In experiments on unstrained BaTiO3 (Pm-3m), the volume is 12.87 Å³/atom (diffraction).
Q: What does PET-MAD-S 1.6 (machine-learned potential) give for cubic BaTiO3 (space group Pm-3m) (-1.5% biaxial strain in the (001) plane)?
A: The volume is 12.5 Å³/atom.

Q: What does MACE-MPA-0 (machine-learned potential) give for TiIr2NbO8 (space group No. 65) (remark: without LO-TO splitting)?
A: The top optical phonon is 682 cm-1.

In experiments on Pd (Fm-3m), the shear modulus is 48 GPa (fcc, 293 K), the Young's modulus is 112 GPa (fcc, 298 K), the C11 is 227.1 GPa (cubic, single crystal) and the C12 is 176 GPa (single crystal, 300 K).
Q: What does LDA give for Pd (space group Fm-3m)?
A: The density of states within about 0.2 eV of the Fermi level is 2.064 states/eV per atom, the mean Fermi velocity is 2.989 10⁵ m/s, the shear modulus (Hill average) is 54.33 GPa, the Young's modulus (Hill average) is 151.2 GPa, the elastic constant C11 is 271.2 GPa and the elastic constant C12 is 213.4 GPa.

Task: estimate the AM05 result for Y2GaN3 (space group No. 156).
Answer: calculated smallest direct gap 1.601 eV

Q: What does PBE give for ordered MgS0.5Se0.25Te0.25 (space group No. 156) ((0001) biaxial strain, ε = -3%)?
A: The strain normal to the (0001) plane is 2.266 %.

Task: estimate the LDA result for ordered Cd0.5Zn0.5Se0.5Te0.5 (space group No. 25) (under biaxial strain of +2% in the (001) plane, other dimensions fixed) (remark: without LO-TO splitting).
Answer: top optical phonon 180 cm-1

Q: What does PBE give for a sheet of Ge2TeSe?
A: The calculated smallest direct gap is 0.902 eV.

Q: What does PBEsol give for a sheet of W2TeSe3?
A: The lowest optical phonon at the zone centre (negative if imaginary) is 88.78 cm⁻¹.

Q: What does PET-OMat-S+D3(BJ) (machine-learned potential) give for Zn3InGaO6 (space group R3m) (+3.6% uniaxial strain along [1-100], other dimensions held)?
A: The energy relative to the unstrained cell is 10.26 meV/atom and the uniaxial stress, positive in tension is 7.385 GPa.

Q: What does PET-OMat-S (machine-learned potential) give for Co4B3 (space group No. 15) (ε_[100] = +1%, uniaxial)?
A: The energy relative to the unstrained cell is 0.845 meV/atom and the uniaxial stress, positive in tension is 3.265 GPa.

Measurements on Al0.5In0.5N (alloy, wurtzite, P63mc) find an optical gap of 2.56 eV (film, sputtered on sapphire, degenerate n-type 10^20-10^21 cm-3, Burstein-Moss shifted).
Q: What does HSE06 give for ordered Al0.5In0.5N (space group No. 8) (under biaxial strain of +1.5% in the (001) plane, other dimensions fixed)?
A: The calculated band gap is 2.23 eV.

Task: estimate the PBE result for FeBiAsS (space group No. 129).
Answer: net moment 0.49 μB/atom

Task: estimate the LDA result for a sheet of Hf4SnSe10.
Answer: electron affinity 5.61 eV

As measured, NaInS2 (rhombohedral layered, R-3m) has a highest zone-centre phonon of 293 cm⁻¹ (film, 300 K, Raman).
Task: estimate the MACE-MPA-0 (machine-learned potential) result for NaInS2 (space group R-3m) (remark: without LO-TO splitting).
Answer: top optical phonon 270 cm-1

Q: What does LDA give for Cu3Au-type MnZn3 (remark: not the ground state; doubtful)?
A: The energy relative to the P63/mmc structure is -37.06 meV/atom.

Q: What does PBE+D3(BJ) give for ScHS2 (space group No. 36)?
A: The longest distance from S to its first shell of neighbours is 2.604 Å.